First-principles data

| Crystal | Space group | experiment | Theory | Volume [Å³/atom] |
|---|---|---|---|---|
| Hf₂InC MAX phase | - | - | DFT (PBE) | 17.8 |
| W₂Te₃Se | P3m1 | - | optB86b-vdW | 24.2 |
| cuprite-type Ag₂O | - | volume = 17.50 Å³/atom (diffraction) | PET-MAD-S 1.6+D3(BJ) (machine-learned potential) | 17.7 |
| spinel CdGa2O4 | Fd-3m | - | GFN1-xTB (tight binding) | 12.3 |
| Hf₃S₄Se₂ | C2/m | - | PET-OMat-S+D3(BJ) (machine-learned potential) | 22.5 |
| zirconium titanium nitride ZrTi₂N₃ | P-3m1 | - | DFT (PBE) | 10.4 |
| hafnium zirconium oxide HfZrO₄ | P2₁/m | - | SevenNet-l3i5+D3(BJ) (machine-learned potential) | 11.3 |
| rock-salt KCl | - | volume = 31.08 Å³/atom (298 K, diffraction) | r2SCAN meta-GGA | 31.1 |
| Ta2Nb3N5 | Amm2 | - | DFT (PBE) | 10.9 |
| Ge₃Si | Pmn2₁ | - | PET-MAD-S 1.6 (machine-learned potential) | 22.1 |
| scandium niobium sulfide ScNbS₄ | P2/m | - | PBE+D3(BJ) | 19.8 |
| CdZn₃S₂O₂ | Amm2 | - | DFT-LDA | 16.7 |
| TiSn₂SSe₅ | Cm | - | PBE+D3(BJ) | 23.5 |
| Y₂Zr₂O₇ pyrochlore | - | - | DFT (PBE) | 13.3 |
| K₂Ba₃Sr₃ intermetallic | R3m | - | DFT (PBE) | 62.6 |
| oP10-FeB₄ | - | volume = 7.28 Å³/atom (diffraction) | DFT (PBE) | 7.2 |
| Ba₂SrSnHf₄O₁₂ | I4/mmm | - | DFT (PBE) | 14.5 |
| niobium vanadium oxide NbV₃O₈ | P2/m | - | DFT (PBE) | 10.7 |
| CsCdI₂Br | P4/mmm | - | MACE-MPA-0 (machine-learned potential) | 41.7 |
| cesium copper oxide Cs₃CuO | P6₃/mmc | - | r2SCAN meta-GGA | 39.6 |
| CdSiP₂ | R3m | - | DFT (PBEsol) | 21.5 |
| tungsten aluminum nitride WAlN₂ | P3m1 | - | SevenNet-0 (machine-learned potential) | 11.6 |
| indium gallium magnesium oxide InGaMgO₄ | R3m | - | DFT (PBEsol) | 11.7 |
| molybdenum rhenium sulfide MoReS₄ | Cm | - | PBE+D3(BJ) | 17.0 |
| HfSiC2 | P63mc | - | DFT (PBE) | 13.3 |
| Ge₅C₃ | P-43m | - | MACE-MPA-0 (machine-learned potential) | 14.6 |
| YScTa2O8 | P2 | - | DFT (PBEsol) | 12.0 |
| BiSbTe3 | C2/m | - | PBE+D3(BJ) | 32.6 |
| Li₂CdSn intermetallic | Fm-3m | - | MACE-MPA-0 (machine-learned potential) | 18.9 |
| indium telluride InTe | R3m | InTe (Fm-3m): volume = 29.22 Å³/atom (diffraction) | PBEsol+D3(BJ) | 33.4 |
| Ti₃MoSi₂C₆ | C2 | - | r²SCAN+D3(BJ)-ATM | 12.1 |
| MgGeCSe | Pmm2 | - | PET-MAD-S 1.6 (machine-learned potential) | 18.1 |